formula & symmetry & expt. & functional & B (HSE06) [GPa] & shear modulus calculated with the HSE06 hybrid functional [GPa] & elastic modulus E at the HSE06 level [GPa] \\
\hline
B6LiSi & #64 & - & HSE06 & 173 & 152 & 352 \\
Ge5Hf3O24Sr8 & #221 & - & HSE06 & 187 & 118 & 292 \\
orthorhombic HfO3Sr & #62 & shear modulus 87.9 GPa (orthorhombic perovskite, ceramic, 298 K, 91% dense, ultrasonic pulse-echo), Young's modulus 194 GPa (perovskite) & HSE06 & 165 & 98 & 245 \\
Be2GeN4Si & #82 & - & HSE06 & 228 & 171 & 410 \\
BaO6PbScTa & #160 & - & HSE06 & 137 & 78 & 196 \\
AlO(OH) & Pmn21 & bulk modulus 162.9 GPa (single crystal, Brillouin scattering), shear modulus 145.2 GPa (single crystal, Brillouin scattering) & HSE06 & 169 & 143 & 335 \\
zinc-blende BP & F-43m & bulk modulus 172 GPa, shear modulus 136 GPa, Young's modulus 324 GPa & HSE06 & 174 & 175 & 394 \\
TeO3 & R-3c & - & HSE06 & 113 & 120 & 266 \\